* As₂InPZn₃ (P6̄m2): PET-OMat-S (machine-learned potential) volume 22 Å³/atom
* ordered In₀.₅Al₀.₅N (P3m1), ε = +3% along [0001], all other strain components zero: GW (G0W0@PBE) calculated smallest direct gap 1.044 eV; vs measured: In0.5Al0.5N (alloy, wurtzite, P63mc): optical gap = 2.56 eV (film, sputtered on sapphire, degenerate n-type 10^20-10^21 cm-3, Burstein-Moss shifted)
* ordered Al₀.₅Ga₀.₅P (P3m1): DFT-PBEsol lowest optical phonon at the zone centre (negative if imaginary) 85.78 cm⁻¹, mean electronic relative permittivity 9.447, long-wavelength refractive index (mean over directions) 3.074
* HfAuGe (P-62m), at 2 GPa: MACE-MPA-0 (machine-learned potential) volume 18 Å³/atom
* Au₃Sb₄Y₃ (I4̄3d): DFT-r2SCAN volume 24 Å³/atom; vs measured: volume = 23.66 Å³/atom (diffraction)
* GaN₂Sb (P4̄m2): DFT-PBE density of states within about 0.2 eV of the Fermi level 0.358 states/eV per atom, mean Fermi velocity 3.963 10⁵ m/s
* ordered KCl₀.₅Br₀.₅ (P1̄): DFT-r2SCAN volume 34 Å³/atom
* AlCu₃Pt (R3m): DFT-PBE density 10.15 g/cm³, mean distance to the nearest neighbour 2.594 Å, lattice constant a 2.725 Å, lattice constant c 31.51 Å, mean distance from the Pt site to its 12 nearest neighbours 2.710 Å
* SbBN2 (Pmmn), at 3 GPa: rev-vdW-DF2 longest distance from B to its first shell of neighbours 1.519 Å, change in volume -3.660 %
* C₂NbV (P6̄m2), biaxial ε_∥ = -3%, (0001) plane: DFT-PBE density of states within about 0.2 eV of the Fermi level 0.599 states/eV per atom, mean Fermi velocity 3.407 10⁵ m/s, energy relative to the unstrained cell 28.38 meV/atom, mean in-plane stress, positive in tension -15.72 GPa
* C₈SiTi₇ (P3m1): rev-vdW-DF2 density of states within about 0.4 eV of the Fermi level 0.497 states/eV per atom
* Nb2Mo2O11 (R-3m): PBE+D3(BJ) (remark: without LO-TO splitting) top optical phonon 1001 cm-1
* Sc3BPb (Pm-3m): PET-OMat-S (machine-learned potential) bulk modulus 83 GPa
* FeBr2, sheet: DFT-r2SCAN density of states within about 0.2 eV of the Fermi level 0.874 states/eV per atom, spin polarisation near the Fermi level -100 %, largest spin moment on one atom 3.584 μB
* CdPbTe₂ (R3̄m), biaxial ε_∥ = +0.5%, (112̄0) plane: DFT-PBEsol density of states within about 0.2 eV of the Fermi level 0.136 states/eV per atom, energy relative to the unstrained cell 0.298 meV/atom, mean in-plane stress, positive in tension 0.376 GPa
* PbSi₇ (Pm): GFN1-xTB (tight binding) volume 24 Å³/atom